Volume, by material and method

C5H22B11NSn (P-1)
- calculated, r²SCAN+rVV10: 8.79 Å³/atom
- expt.: 9.29 Å³/atom (150 K, diffraction)

Na3Pr(BO3)2 (P21/c)
- calculated, r2SCAN: 12.42 Å³/atom
- expt.: 12.51 Å³/atom (293 K, diffraction)

blödite-type Na2Cd(SO4)2·4H2O
- calculated, r2SCAN: 10.33 Å³/atom
- expt.: 10.44 Å³/atom (298 K, diffraction)

TbNiSb (F-43m)
- calculated, LDA: 20.04 Å³/atom
- calculated, PET-OMat-S (machine-learned potential): 21.52 Å³/atom
- expt.: 21.11 Å³/atom (diffraction)

C12H16Br2CuN4O2 (P-1)
- calculated, r²SCAN+rVV10: 10.05 Å³/atom
- expt.: 10.48 Å³/atom (130 K, diffraction)

TbS (Fm-3m)
- calculated, r2SCAN: 21.23 Å³/atom
- calculated, PBE: 21.41 Å³/atom
- expt.: 20.98 Å³/atom (diffraction)

(C4H6O4)(CH4ON2) (C2/c)
- calculated, rVV10: 8.633 Å³/atom
- calculated, r²SCAN+D3(BJ): 8.513 Å³/atom
- calculated, r²SCAN+rVV10: 8.4 Å³/atom
- calculated, PET-OMAD-S+D3(BJ) (machine-learned potential): 8.433 Å³/atom
- expt.: 8.90 Å³/atom (150 K, diffraction)

NH4ZrF5·H2O (P21/c)
- calculated, r²SCAN+rVV10: 9.2 Å³/atom
- expt.: 9.54 Å³/atom (diffraction)

C7H5NO4 (P-1)
- calculated, r²SCAN+rVV10: 9.5 Å³/atom
- expt.: 10.42 Å³/atom (298 K, diffraction)
- expt.: 9.92 Å³/atom (20 K, diffraction)

Ag2BiO3 (Pnn2)
- calculated, HSE06: 15.28 Å³/atom
- calculated, r²SCAN+rVV10: 14.98 Å³/atom
- calculated, r2SCAN: 15.22 Å³/atom
- expt.: 15.10 Å³/atom (diffraction)

Eu2Si (Pnma)
- calculated, HSEsol: 29.97 Å³/atom
- calculated, r2SCAN: 28.94 Å³/atom
- calculated, PBE: 28.93 Å³/atom
- expt.: 30.87 Å³/atom (diffraction)

C5H8O4 (P21/c)
- calculated, r²SCAN+rVV10: 9.09 Å³/atom
- expt.: 9.87 Å³/atom (170 K, diffraction)

NiRh18Zn10B8 (P4/mbm)
- calculated, r2SCAN: 12.05 Å³/atom
- expt.: 12.07 Å³/atom (diffraction)

Cs3Re2OCl10 (I4/mmm)
- calculated, r²SCAN+rVV10: 29.45 Å³/atom
- expt.: 29.91 Å³/atom (diffraction)

MgUB2O7 (Pbcm)
- calculated, r2SCAN: 12.87 Å³/atom
- expt.: 12.82 Å³/atom (diffraction)

nadorite (PbSbO2Cl)
- calculated, HSE06: 19.05 Å³/atom
- calculated, PBE: 19.71 Å³/atom
- calculated, PBEsol: 18.42 Å³/atom
- calculated, PBE0: 19.01 Å³/atom
- calculated, r2SCAN: 18.99 Å³/atom
- expt.: 18.69 Å³/atom (diffraction)